Computed values

Within DFT-PBEsol, MnTe [P63/mmc, hexagonal] (+2% [11-20] uniaxial strain, lateral dimensions fixed) (remark: not the ground state) is found to have a Fermi velocity averaged over the Fermi surface of 3.446 10⁵ m/s, a largest atomic spin magnetic moment of 3.562 Bohr magnetons, an elastic strain energy of 1.709 meV/atom and a uniaxial stress (tension positive) of 1.515 GPa. Experiment gives MnTe (P63/mmc) an ordered moment of 4.62 μB (for Mn, at 2 K, by neutron diffraction, on a single crystal). Within PBE+D3, NaCl-type CaSe is found to have an orientationally averaged electronic relative permittivity ε_r,∞ of 5.691, a long-wavelength index of refraction (isotropic average) of 2.386 and a double refraction (n_e − n_o) of 0.000. In experiments on CaSe (Fm-3m), the electronic permittivity is 5.04 (rock-salt) and the refractive index is 2.292 (at 555 nm). Within PET-MAD-S 1.6+D3(BJ) (machine-learned potential), a sheet of Ti2Se3S (+4.5% biaxial strain in its plane) is found to have an elastic strain energy of 38.26 meV/atom and an average in-plane stress (tensile positive) of 3.631 N/m. calcite-type CMgO3 was studied in PET-MAD-S 1.6 (machine-learned potential), where its cell volume per atom equals 9.3 Å³/atom. Experimentally, it has a volume of 9.31 Å³/atom (297 K, diffraction). Al2CaSi2 [P-3m1, trigonal] (fixed SrAl2Si2 cell) was studied in DFT-PBE, where its mean nearest-neighbor separation equals 2.667 Å and its average nearest-neighbor distance at the 6-coordinate Ca site equals 3.152 Å. WMoN2 [Pmc21] (-2.4% biaxial strain in the (010) plane) was studied in DFT-PBEsol, where its d_max from W to its first coordination shell equals 2.166 Å and its perpendicular strain ε_⊥ along the (010) normal equals 2.346 %. Within PBE+D3(BJ), PdS2 [Pbca, orthorhombic] (-3% [001] uniaxial strain, lateral dimensions fixed) (remark: doubtful: the k-mesh, or the interpolation on it, may be too coarse) is found to have an elastic strain energy of 2.231 meV/atom and a uniaxial stress (tension positive) of -1.361 GPa. P2Zn3 [Ia-3, cubic] was studied in DFT-PBEsol, where its cell volume per atom equals 17.9 Å³/atom. As measured, P2Zn3 (P42/nmc) has a volume of 18.59 Å³/atom (diffraction). Within DFT-r2SCAN, ordered MgSn0.5Si0.5O3 [R3, rhombohedral] (biaxial ε_∥ = +3%, (0001) plane) (remark: doubtful) is found to have a directional harmonic mean hole mass ⟨1/m_h*⟩⁻¹ of 2.522 m_e. Within MACE-MPA-0 (machine-learned potential), TiVSi2 [Immm] (+3% uniaxial strain along [001]) is found to have an elastic strain energy of 4.707 meV/atom and a uniaxial stress (tension positive) of 3.563 GPa. Within DFT-PBEsol, TaNbAsP [Imm2] (-1.5% biaxial strain in the (001) plane) is found to have a calculated VBM–CBM gap of 0.00 eV. Within PET-OMat-S (machine-learned potential), Fe4Ni [C2/m, monoclinic] (biaxial ε_∥ = +3%, (100) plane) is found to have a cell volume per atom of 11.6 Å³/atom. A two-dimensional crystal of C (ΔL/L_0 = +1% along the in-plane direction orthogonal to a shortest lattice vector, other dimensions clamped) was studied in rSCAN (remark: doubtful: the k-mesh, or the interpolation on it, may be too coarse), where its elastic strain energy equals 1.741 meV/atom and its σ_2D (uniaxial, tensile positive) equals 3.230 N/m. Within SCAN, HfSiP2Br2 [Pm] (at 0.5 GPa) is found to have a calculated VBM–CBM gap of 0.31 eV. Fe7Mn [P-6m2, hexagonal] was studied in MACE-MPA-0 (machine-learned potential), where its bulk elastic modulus equals 218 GPa. HfGeO4 [P-421m] (+2.4% biaxial strain in the (001) plane) was studied in PBE0@PBE, where its calculated VBM–CBM gap equals 4.83 eV.